Simulation summary

Task: estimate the SevenNet-0 (machine-learned potential) result for FeB-type MnB [Pnma] (remark: without LO-TO splitting).
Answer: highest Γ-point phonon frequency 730 cm^-1

Task: estimate the DFT (PBEsol) result for Pb3ZnSTe3 [Amm2] (remark: without LO-TO splitting).
Answer: highest Γ-point phonon frequency 218 cm^-1

Task: estimate the DFT (PBEsol) result for WSTe [F-43m] (remark: without LO-TO splitting).
Answer: highest Γ-point phonon frequency 419 cm^-1

Task: estimate the SevenNet-0 (machine-learned potential) result for TaNbV3 [Cm] (remark: without LO-TO splitting).
Answer: highest Γ-point phonon frequency 225 cm^-1

Task: estimate the rVV10 result for IrSF [P3m1] (at 4 gigapascals) (remark: without LO-TO splitting).
Answer: highest Γ-point phonon frequency 455 cm^-1

Task: estimate the MACE-MPA-0 (machine-learned potential) result for MnAu2Ga [Fm-3m] (+1.2% [110] uniaxial strain) (remark: without LO-TO splitting).
Answer: highest Γ-point phonon frequency 154 cm^-1

Q: What does rVV10 give for Ti3S3Se2Te [R3] (at 2 gigapascals) (remark: without LO-TO splitting)?
A: The highest Γ-point phonon frequency is 348 cm^-1.

Task: estimate the DFT (PBEsol) result for Rb2InBiI6 [R3] (at 1 gigapascals) (remark: without LO-TO splitting).
Answer: highest Γ-point phonon frequency 117 cm^-1

Q: What does CAM-B3LYP give for CdAlSbSe [R3m] (-2% (0001) biaxial strain) (remark: without LO-TO splitting)?
A: The highest Γ-point phonon frequency is 352 cm^-1.

Q: What does r2SCAN meta-GGA give for Zn3BiI3 [Pm] (remark: without LO-TO splitting)?
A: The highest Γ-point phonon frequency is 213 cm^-1.

In the lab, unstrained ZnS (F-43m) shows a highest zone-centre phonon of 277.5 cm⁻¹ (16 K, Raman scattering).
Q: What does HSE06 hybrid DFT give for zinc sulfide (ZnS) [R3m] (+4.5% biaxial strain parallel to (0001), zero out-of-plane strain) (remark: without LO-TO splitting)?
A: The highest Γ-point phonon frequency is 316 cm^-1.

Q: What does r2SCAN meta-GGA give for NiAs-type magnesium selenide (remark: without LO-TO splitting)?
A: The highest Γ-point phonon frequency is 375 cm^-1.

Task: estimate the PET-MAD-S 1.6 (machine-learned potential) result for ZnAl2SnN4 [I-42m] (remark: without LO-TO splitting).
Answer: highest Γ-point phonon frequency 694 cm^-1

Task: estimate the PET-MAD-S 1.6 (machine-learned potential) result for La2AgF8 [C2/m] (remark: without LO-TO splitting).
Answer: highest Γ-point phonon frequency 452 cm^-1

Task: estimate the r2SCAN meta-GGA result for ordered In0.25Ga0.75P0.75As0.25 [Amm2] (+1% [001] uniaxial strain) (remark: without LO-TO splitting).
Answer: highest Γ-point phonon frequency 362 cm^-1

Task: estimate the PET-OMAD-S (machine-learned potential) result for Cd7SeTe6 [R3m] (remark: without LO-TO splitting).
Answer: highest Γ-point phonon frequency 182 cm^-1

Task: estimate the r2SCAN meta-GGA result for FeRhSi2 [P4/mmm] (remark: without LO-TO splitting).
Answer: highest Γ-point phonon frequency 318 cm^-1

Q: What does DFT (PBEsol) give for NiZnGa [Imma] (remark: without LO-TO splitting)?
A: The highest Γ-point phonon frequency is 318 cm^-1.

Q: What does PET-OMAD-S (machine-learned potential) give for Pt2Mo-type VNi2 [Immm] (remark: without LO-TO splitting)?
A: The highest Γ-point phonon frequency is 279 cm^-1.

Q: What does DFT (PBEsol) give for ordered Cs0.25K0.25Rb0.5MgAs [I4mm] (remark: without LO-TO splitting)?
A: The highest Γ-point phonon frequency is 305 cm^-1.

Q: What does PET-OMat-S (machine-learned potential) give for CoPt3 [C2/m] (+2.4% biaxial strain in the (001) plane) (remark: without LO-TO splitting)?
A: The highest Γ-point phonon frequency is 189 cm^-1.

In experiments on MoP (P-6m2), the highest zone-centre phonon is 409 cm⁻¹ (single crystal, Raman at room temperature).
Task: estimate the DFT-LDA result for molybdenum phosphide (MoP) [Cmcm] (remark: without LO-TO splitting).
Answer: highest Γ-point phonon frequency 449 cm^-1

Q: What does DFT (PBEsol) give for ScZr4 [I4/m] (remark: without LO-TO splitting)?
A: The highest Γ-point phonon frequency is 202 cm^-1.

Q: What does SevenNet-l3i5 (machine-learned potential) give for Ti4AuIn3 [P4/mmm] (remark: without LO-TO splitting)?
A: The highest Γ-point phonon frequency is 221 cm^-1.

Task: estimate the r2SCAN meta-GGA result for CaAuInGa [C2/m] (at 1.5 GPa) (remark: without LO-TO splitting).
Answer: highest Γ-point phonon frequency 209 cm^-1

Q: What does DFT-LDA give for OsO4 [I-42m] (at 4 GPa) (remark: without LO-TO splitting)?
A: The highest Γ-point phonon frequency is 1019 cm^-1.

Task: estimate the HSE06 hybrid DFT result for MnGa [P213] (at 10 GPa) (remark: without LO-TO splitting).
Answer: highest Γ-point phonon frequency 258 cm^-1

Q: What does DFT (PBEsol) give for ScPb [Cmcm] (remark: without LO-TO splitting)?
A: The highest Γ-point phonon frequency is 205 cm^-1.

Task: estimate the PET-MAD-S 1.6 (machine-learned potential) result for CuYTe2 [I-42d] (lattice parameters set to CuInTe2 values) (remark: without LO-TO splitting).
Answer: highest Γ-point phonon frequency 204 cm^-1

Q: What does PET-OMat-S (machine-learned potential) give for Ag10InSn [C2/m] (-1.5% (001) biaxial strain) (remark: without LO-TO splitting)?
A: The highest Γ-point phonon frequency is 152 cm^-1.

Q: What does DFT-LDA give for ZnHfN2 [I-42d] (remark: without LO-TO splitting)?
A: The highest Γ-point phonon frequency is 768 cm^-1.

Q: What does r2SCAN meta-GGA give for BaIrPdO6 [P312] (-2.4% biaxial strain in the (0001) plane, other dimensions held) (remark: without LO-TO splitting)?
A: The highest Γ-point phonon frequency is 717 cm^-1.